Simulation summary

CsCl-type ZrOs by r2SCAN → phonon-limited resistivity at 300 K along the most conductive direction (r2SCAN) 4.07 μΩ cm, ρ_max/ρ_min over crystal directions in r2SCAN 1, electrical resistivity due to phonon scattering at 77 K, calculated with Ziman's formula and the r2SCAN functional 0.54 μΩ cm, phonon-limited temperature coefficient of resistivity α (r2SCAN, 300 K) 0.37 % per K, Drude relaxation time at 300 K (r2SCAN) 51.6 fs, unscreened plasma frequency ω_p from the r²SCAN functional 4.82 eV
CaMg2Pt (Cmcm) by PBEsol → ρ(300 K) 13 μΩ cm
SrMgSb2 (P4/nmm) by r2SCAN → formation enthalpy -0.9 eV atom⁻¹
Na(H2S)(SeH) (C2/m) by r2SCAN+rVV10 → formation enthalpy -0.4 eV atom⁻¹
RbCl5 (P63/mmc) by r2SCAN+rVV10 → position of the strongest infrared absorption line 179 cm-1, maximum IR mode intensity 1147 km/mol per formula unit, volume-normalised total infrared band strength 12.19 km/mol per Å³, fraction of the total IR intensity in the strongest line 52 %, ω_max(Γ) without LO-TO splitting 474 cm-1
Ti4OS7 (P21/m) by HSE06 → theoretical direct gap E_g^dir 0.73 eV
SrN2 (I4/mmm) by rev-vdW-DF2 → magnetization M 0.0 Bohr magnetons per atom
ZnPtUO6 (P312) by HSE06 → theoretical direct gap E_g^dir 2.84 eV, ρ 9.46 g/cc, energy relative to competing phases 87 meV per atom
HgIn2Se4 (P21/m) by HSE06+D3 → theoretical direct gap E_g^dir 0.91 eV, ρ 6.53 g/cc, energy relative to competing phases 32 meV per atom; vs measured: HgIn2Se4 (I-4): band gap 1.45 eV; HgIn2Se4 (defect chalcopyrite, I-4): density 6.3 g/cm³
PbI2 (Fd-3m) by a fit to the RPA's screening (on r2SCAN's bands) → inverse range of the dielectric screening 1.11 Å⁻¹
TaC (P63/mmc) by anisotropic Eliashberg theory in PBEsol → T_c obtained by solving the anisotropic Eliashberg equations 0.0 K; vs measured: TaC (Fm-3m): superconducting temperature 10.3 K
SrCaSn (Pnma) by r2SCAN → electron effective mass in the lightest direction 0.12 m0, heaviest principal electron mass 0.81 m0, conduction-band density of states effective mass 0.39 m0, CB to CB+1 separation ΔE at the CBM k-point 0.76 eV, minimum interband spacing to the next-higher band over near-edge electron states 0.61 eV, lowest hole effective mass in any crystal direction 0.24 m0
CdI2-type PtO2 by r2SCAN+rVV10 → ρ 11.10 g/cc, cohesive energy of the solid 4.54 eV atom⁻¹; vs measured: density 10.2 g/cm³
ZrTiO4 (Pnc2) by r2SCAN → formation enthalpy -3.5 eV atom⁻¹; vs measured: ZrTiO4 (orthorhombic alpha-PbO2 type, disordered, Pbcn): formation enthalpy -2015 kJ/mol (powder, 298 K, oxide-melt solution calorimetry with tabulated oxide enthalpies)
RhTeCl (C2/m) by r2SCAN → conduction-band density of states effective mass 1.66 m0, electron effective mass in the lightest direction 0.43 m0, heaviest principal electron mass 0.79 m0, CB to CB+1 separation ΔE at the CBM k-point 0.53 eV, valence-band DOS effective mass 2.37 m0, lowest hole effective mass in any crystal direction 0.65 m0
As4Se5I2 (R-3m) by r2SCAN+rVV10 with independent particles and HSE06's gap, where absorption reaches 1 per μm (remark: by direct transitions alone, 0.44 eV above the indirect gap) → threshold energy hν for an absorption coefficient of 1 per micron 1.35 eV